| formula | space group | system | functional | remark | result | measured |
|---|---|---|---|---|---|---|
| NaPb | P4/mmm | - | MACE-MPA-0 (machine-learned potential) | - | G_Hill 11.84 GPa; VRH Young's modulus 30.55 GPa; C11 47.91 GPa; C12 16.64 GPa; C13 17.31 GPa; C33 27.80 GPa | - |
| Li3La | P4/mmm | - | PET-OMAD-S (machine-learned potential) | doubtful: the cell is unstable against strain in DFT | G_Hill 74.24 GPa; VRH Young's modulus 150.1 GPa; C11 87.45 GPa; C12 21.06 GPa; C13 21.39 GPa; C33 179.9 GPa | - |
| NbTaC2 | R3m | - | PET-OMAD-S (machine-learned potential) | - | G_Hill 63.22 GPa; VRH Young's modulus 173.1 GPa; C11 315.3 GPa; C12 178.6 GPa; C13 166.6 GPa; C33 321.2 GPa | - |
| CuAu-I-type Ga2AsSb | - | - | GGA-PBEsol | doubtful | G_Hill 32.11 GPa; VRH Young's modulus 81.57 GPa; C11 101.9 GPa; C12 32.70 GPa; C13 42.22 GPa; C33 94.20 GPa | - |
| LiCd2 | P6/mmm | - | PET-OMat-S (machine-learned potential) | - | G_Hill 12.00 GPa; VRH Young's modulus 32.49 GPa; C11 74.08 GPa; C12 41.74 GPa; C13 9.52 GPa; C33 69.12 GPa | - |
| K2Na3F5 | I4/mmm | - | GGA-PBEsol | - | G_Hill 22.25 GPa; VRH Young's modulus 55.80 GPa; C11 64.93 GPa; C12 30.63 GPa; C13 16.82 GPa | - |
| Nb2S5 | I4/mmm | - | SevenNet-l3i5 (machine-learned potential) | doubtful: it relaxed to a cell whose proportions differ from the given one's by over 8% | G_Hill 8.67 GPa; VRH Young's modulus 24.64 GPa; C11 61.00 GPa; C12 59.11 GPa; C13 39.59 GPa; C33 74.68 GPa | - |
| NbAs | I4_1md | - | WC | - | G_Hill 94.80 GPa; VRH Young's modulus 241.2 GPa; C11 289.2 GPa; C12 152.8 GPa; C13 121.3 GPa; C33 234.8 GPa | - |
| TiAlO3 | R3c | - | SevenNet-l3i5 (machine-learned potential) | - | G_Hill 79.75 GPa; VRH Young's modulus 212.3 GPa; C11 344.9 GPa; C12 183.5 GPa; C13 136.8 GPa; C33 296.7 GPa | - |
| CsF | F-43m | - | PBE+SOC | - | G_Hill 3.18 GPa; VRH Young's modulus 9.08 GPa; relative energy (rocksalt phase = 0) 74.05 meV per atom; Poisson's ratio from the Hill-averaged bulk and shear moduli 0.427; longitudinal wave speed c_L in a polycrystal 2.664 km s⁻¹ | CsF (Fm-3m): Poisson's ratio = 0.318 (Voigt-Reuss-Hill average of Haussühl's measured elastic constants); CsF (NaCl structure, Fm-3m): shear modulus = 9.61 GPa (polycrystal, 298 K, Voigt-Reuss-Hill average of single-crystal constants, from single-crystal elastic constants), Young's modulus = 25.41 GPa (polycrystal, 298 K, Voigt-Reuss-Hill average of single-crystal constants, from single-crystal elastic constants) |
| cubic RbPbBr3 | Pm-3m | keeping the CsPbBr3 lattice | MACE-MPA-0 (machine-learned potential) | - | G_Hill 6.93 GPa; VRH Young's modulus 18.58 GPa; C11 42.01 GPa; C12 8.07 GPa; C44 3.42 GPa; Poisson's ratio from the Hill-averaged bulk and shear moduli 0.340 | - |
| ZrTiNi2 | Pm | - | PET-OMat-S (machine-learned potential) | doubtful | G_Hill 32.67 GPa; VRH Young's modulus 90.85 GPa; Poisson's ratio from the Hill-averaged bulk and shear moduli 0.391; longitudinal wave speed c_L in a polycrystal 5.115 km s⁻¹; isotropic aggregate V_S 2.168 km s⁻¹; θ_D from elastic constants 293.8 K | - |